Simulation summary

| crystal | space group | functional | remark | atomic volume [A^3/atom] | experiment |
|---|---|---|---|---|---|
| K₂Na₂ZnCd₃Bi₂Sb₂ | Cm, #8 | PET-OMat-S (machine-learned potential) | - | 31.9 | - |
| Ca2WO5 | C2 | SevenNet-0 (machine-learned potential) | doubtful: it relaxed to a cell whose proportions differ from the given one's by over 8% | 15.5 | - |
| VRhAs | Pnma | r2SCAN meta-GGA | doubtful | 14.5 | - |
| Sc₆RhAs₂ | P-62m, #189 | SevenNet-0 (machine-learned potential) | - | 20.0 | - |
| CaAu₂GeS₂Se₂ | C2, #5 | HSE06 hybrid DFT | - | 26.8 | - |
| τ-MnAl | - | r2SCAN meta-GGA | - | 13.5 | - |
| BaAgCuSb₂ | P4/nmm, #129 | GGA-PBEsol | - | 24.2 | - |
| MoRuGe₄ | P2₁/m, #11 | GGA-PBEsol | - | 15.3 | - |
| Rb2Cd2OSe2 | P-1 | r2SCAN meta-GGA | - | 27.4 | - |
| La₂I₅ | P2₁/m, #11 | r2SCAN meta-GGA | - | 41.6 | volume 39.52 Å³/atom (293 K, diffraction) |
| WZ InP | - | GGA-PBEsol | - | 25.3 | InP (F-43m): volume 25.03 Å³/atom (diffraction) |
| ordered Sn₀.₅Ge₀.₅Se₂ | P1, #1 | PET-OMat-S+D3(BJ) (machine-learned potential) | - | 31.5 | - |
| Co2NiAu6Ga6 | R3 | PET-OMat-S (machine-learned potential) | - | 17.2 | - |
| MgSO4 | I41/amd | HSE06 hybrid DFT | - | 10.3 | MgSO4 (Pnma): volume 11.39 Å³/atom (300 K, diffraction) |
| BaSrAgB₂S₆ | Cm, #8 | WC | - | 21.6 | - |
| Mg4Pt2GaGe | P-6m2 | SevenNet-0 (machine-learned potential) | - | 18.1 | - |
| TaN | I41md | MACE-MPA-0 (machine-learned potential) | - | 10.9 | TaN (P6/mmm): volume 11.31 Å³/atom (diffraction) |
| MoWIr2Rh6Ni6 | I-42m | HSE06 hybrid DFT | doubtful: the cell isn't fully relaxed | 13.1 | - |
| CaMgN₁₂ | F222, #22 | WC | - | 12.3 | - |
| Cu₂ZnGeTe₃Se | Cm, #8 | GGA-PBEsol | - | 25.2 | - |
| La₃B₂N₄ | Immm, #71 | r2SCAN+SOC | - | 14.2 | - |
| Na2ScSbSeS3 | Pm | PET-OMat-S+D3(BJ) (machine-learned potential) | - | 21.5 | - |
| Sc₆RuIr₄ | Immm, #71 | HSE06 hybrid DFT | - | 17.7 | - |
| Ba₄GaGe₇ | P-6m2, #187 | WC | - | 27.4 | - |